Simulation summary

Crystal  Symmetry  Case  Functional  Formation energy [eV per atom]  lab value
NaInI4  #19  -  r2SCAN+rVV10  -0.89  -
Au2SbSe3  #2  -  r2SCAN+rVV10  -0.02  -
SiB2O5  #152  no spin  r2SCAN+rVV10  -2.73  -
Sc3AsSe6  #12  -  r2SCAN+rVV10  -1.51  -
Nb4MoN3  #107  -  DFT (r2SCAN)  -0.94  -
La2MoO6  #164  -  DFT (r2SCAN)  -3.05  -
Sc3Co4Pd2In3  #164  -  DFT (r2SCAN)  -0.45  -
SiNBr  Pca21  -  rev-vdW-DF2  -1.01  -
Sc2InN2  #194  -  DFT (r2SCAN)  -1.37  -
Mg2MoSe3  #2  -  r2SCAN+rVV10  -1.14  -
CaHg2O3  C2/c  -  r2SCAN+rVV10  -1.44  -
MnCu7Al2Si2  P2/c  -  DFT (r2SCAN)  0.03  -
BaSrTiF6  C2/m  -  r2SCAN+U  -3.87  -
Bi2SnTe6  P2/c  no spin  r2SCAN+rVV10  -0.16  -
Sr2AgF7  #15  -  DFT (r2SCAN)  -3.01  -
BiScSe3  #70  -  r2SCAN+rVV10  -1.18  -
SrFe2O4  #4  -  r2SCAN+U  -2.15  -
Pd8Si  Cmmm  -  DFT (r2SCAN)  -0.27  -
K4(CN)2S  #55  -  DFT (r2SCAN)  -0.64  -
PtSi  #198  -  DFT (r2SCAN)  -0.45  PtSi (Pnma): formation enthalpy = -120 kJ/mol (298.15 K)
CoTiW2S6  #189  -  r2SCAN+rVV10  -0.86  -
HfFe3As4  #6  -  DFT (r2SCAN)  -0.28  -
La6Gd2O11  #6  -  DFT (r2SCAN)  -3.52  -
Cr9Si7  #149  -  DFT (r2SCAN)  -0.15  -